| Crystal | Space group | System | measured | Functional | Mean atomic volume [Å³ per atom] |
|---|---|---|---|---|---|
| MoNbN₂ | P-6m2 | - | - | DFT (PBEsol) | 10 |
| HfPo | P6₃/mmc | - | volume = 23.95 Å³/atom (diffraction) | TM | 25 |
| Au₂NaK₃As₂ | Pm | at 2 GPa | - | HSE06 hybrid DFT | 26 |
| simple cubic barium bismuth oxide | - | at 6 GPa | BaBiO3 (C2/m) at ambient pressure: volume = 16.51 Å³/atom (diffraction) | DFT (PBEsol) | 16 |
| Cr₂Sc₂Ba₃As₂O₅ | I4/mmm | (100)-plane biaxial strain: -3% | - | PET-OMat-S (machine-learned potential) | 18 |
| MnBeS₂ | I-42d | at 4.5 GPa | - | LAK | 17 |
| Al₃NiPd₂Zr₃ | P-62m | +1% axial strain in the [11-20] direction | - | r2SCAN meta-GGA | 17 |
| BiSbSi2O7 | C2 | - | - | MACE-MPA-0 (machine-learned potential) | 14 |
| Ag₂KAsO₄ | I222 | - | Ag2KAsO4 (I-42m): volume = 15.42 Å³/atom (293 K, diffraction) | rMS-RPBEl | 17 |
| Y2Ag2Al3 | C2/m | - | - | HSE06 hybrid DFT | 21 |
| ScAgSiSe₄ | I-4 | - | - | HSE06 hybrid DFT | 26 |
| In₂BaO₄ | I4/mmm | - | In2BaO4 (P21/c): volume = 14.68 Å³/atom (diffraction) | MACE-MPA-0+D3(BJ) (machine-learned potential) | 15 |
| MgUSr₂O₆ | Fm-3m | - | - | HSE12s | 14 |
| TaNi3 | Pmmn | -2% uniaxial strain along [100] | unstrained TaNi3 (Pmmn): volume = 12.34 Å³/atom (diffraction) | SevenNet-l3i5 (machine-learned potential) | 12 |
| Cu₅Ir | R32 | - | - | r²SCAN+SOC | 12 |
| In₂TlCsICl₃ | Pm | - | - | PET-MAD-S 1.6 (machine-learned potential) | 38 |